C4H12N2O6V2 (P21/c): calculated and measured properties

Volume. Experiment gives 8.82 Å³/atom (293 K, diffraction). Calculations give 8.75 Å³/atom with r2SCAN+U+rVV10.